Calculated properties

## potassium hafnium hydride K2HfH6 (P-62m, hexagonal)
TASK results
theoretical Eg (direct): 5.512 eV

## ordered Hf0.5Zr0.5Ge (Pmc21, orthorhombic), Pb at the Ge position (Pb_Ge) (next to 2 Ge, 4 Hf and 3 Zr), 1/16 substitution
PBEsol results
average DOS within approximately ±0.4 eV of the Fermi level: 0.309 states/eV per atom

## Ba2TeH2(101) slab (I4/mmm, tetragonal), 12.4 Å slab
PBEsol results
surface energy: 0.54 J m-2

## NdH2O2Cl (P21/m, monoclinic), neutral O vacancy (V_O) (site 1 of 2), 24 atoms per supercell
SCAN+rVV10 results
theoretical largest gap near EF: 2.484 eV
theoretical HOMO-LUMO energy gap ΔEHL: 2.484 eV

## intermetallic NbAgIn (Cmcm, orthorhombic)
r²SCAN+SOC results
average DOS within approximately ±0.4 eV of the Fermi level: 0.836 states/eV per atom

## intermetallic Hf4FeGa (P4/mcc, tetragonal)
MACE-MPA-0 (machine-learned potential) results
polycrystalline shear modulus in the Voigt-Reuss-Hill approximation: 40.62 GPa
Young's modulus E in the Hill approximation: 107.6 GPa
elastic stiffness c11: 153.1 GPa
elastic stiffness c12: 97.16 GPa
elastic stiffness c13: 65.75 GPa
elastic stiffness c33: 156.5 GPa

## zinc gallium oxide ZnGa2O4 (Imma, orthorhombic), neutral Zn vacancy (V_Zn), 28-atom host supercell, chemical potentials taken from the elemental phases
r2SCAN results
defect formation enthalpy ΔHf: 5.99 eV

## silver copper oxide AgCuO2 (P21/c, monoclinic), (001)-oriented surface, 4.8 Å slab
MACE-MPA-0 (machine-learned potential) results
surface energy: 0.67 J m-2

## FeZn13 (C2/m)
r2SCAN results
cell length a: 10.61 angstrom
lattice parameter b: 7.483 angstrom
lattice parameter c: 4.999 angstrom
angle β between the conventional lattice vectors a and c: 100.9 deg
experimental value: a = 13.424, b = 7.608, c = 5.061 Å (on the paper's own axes)

## lutetium scandium oxide LuScO3 (P63/mmc, hexagonal), Y at the Sc position (Y_Sc), 1/6 substitution
PBEsol results
theoretical largest gap near EF: 2.940 eV
theoretical HOMO-LUMO energy gap ΔEHL: 2.940 eV

## rutile-type WO2(101) slab, 4.7 Å slab
PBEsol results
average DOS within approximately ±0.2 eV of the Fermi level: 0.354 states/eV per atom

## barium iridium oxide Ba3IrO7 (P4/mbm, tetragonal), (100)-oriented surface, 3.9 Å slab
r2SCAN results
surface energy: 0.57 J m-2

## potassium silver telluride KAg3Te2 (C2/m, monoclinic)
r2SCAN results
minimum distance between any two atoms: 2.749 angstrom

## intermetallic Ir3Rh5 (Pmm2, orthorhombic)
r2SCAN results
average DOS within approximately ±0.4 eV of the Fermi level: 1.131 states/eV per atom

## PdSeO3 (C2/m, monoclinic)
MS0 results
remark: doubtful: differences from other cells or methods may come from unequal k-meshes, smearings or other settings
me*: 1.25 mₑ

## HfV8Mo3 (P3m1), Ta substituting for V (site 4 of 4), 1 in 24
r²SCAN+rVV10 results
substitutional energy: 0.60 eV